First-principles data

## GaSnNaF6 (P312), neutral fluorine monovacancy (VF), 27-atom cell, chemical potentials of the pure elements
DFT-HSE06 results
energy of formation: 5.5 eV

## cubic Laves phase LaAl2 (Fd-3m), Pb substituting for Al, 1 in 32
DFT-HSE06 results
mean density of states in a window of roughly ±0.4 eV centred on E_F: 0.437 states/eV per atom

## SrAuP (P213), (001) surface, 6.5 Å film
r2SCAN+SOC results
CBM depth below vacuum: 3.4 eV

## Y2Rh2Zn (Immm), (100) surface, 10.2 Å film
DFT-PBEsol results
remark: doubtful
mean density of states in a window of roughly ±0.2 eV centred on E_F: 0.546 states/eV per atom

## calcium zirconium trioxide (CaZrO3) (Cmcm)
DFT-r2SCAN results
direction-averaged hole mass m_h (harmonic mean): 0.991 m0

## BiSn2Ga2(100) slab (P4/mbm), 4.3-Å-thick slab
DFT-HSE06 results
remark: doubtful: it includes the strain energy of another functional's geometry
surface formation energy: 0.4 J/m2

## Ag3Rb2KO6 (P2/m)
SevenNet-l3i5 (machine-learned potential) results
bulk modulus K: 38 GPa

## rhombohedral TaBiBa2O6, tantalum-site chromium (CrTa), 1 in every 4 substituted
DFT-r2SCAN results
remark: doubtful: the moment doesn't fit the electron count, so bands are partly filled on this k-mesh
calculated largest energy gap near the Fermi level: 1.112 eV
calculated highest occupied to lowest unoccupied eigenvalue gap: 0.000 eV
measured: TaBiBa2O6 (R-3): band gap 3.2 eV (film, 40 nm, optical absorption)

## IrSc2Mg (Fm-3m)
DFT-HSE06 results
calculated VBM–CBM gap: 0.0 eV

## Ni2TaS3 (P21/m), free-standing 2D crystal, 1-layer slab
DFT (LDA) results
remark: doubtful: it includes the strain energy of another functional's geometry
ΔH_f: -0.8 eV per atom

## Pd7LaAs2(100) slab (I4/mmm), 4.1-Å-thick slab
DFT-HSE06 results
remark: doubtful: it includes the strain energy of another functional's geometry
surface formation energy: 1.1 J/m2

## Hf8C5N3 (R-3m), neutral hafnium monovacancy (VHf) (next to 4 C and 2 N), 32-atom cell, chemical potentials of the pure elements
DFT (LDA) results
remark: doubtful: it includes the strain energy of another functional's geometry
energy of formation: 7.5 eV

## AuAgK2S2(100) slab (C2/m), 12.1-Å-thick slab
TASK results
ionisation energy: 3.8 eV

## NaI3O8 (P-4), oxygen-site phosphorus (PO) (site 4 of 4), 6.25% P doping
DFT-PBEsol results
remark: doubtful
calculated largest energy gap near the Fermi level: 1.018 eV

## FeMg2BaH8(10-10) slab (P-3m1), 7.8-Å-thick slab
DFT-PBEsol results
surface formation energy: 0.5 J/m2

## InAuTe2 (I-42m)
DFT-r2SCAN results
direction-averaged hole mass m_h (harmonic mean): 0.436 m0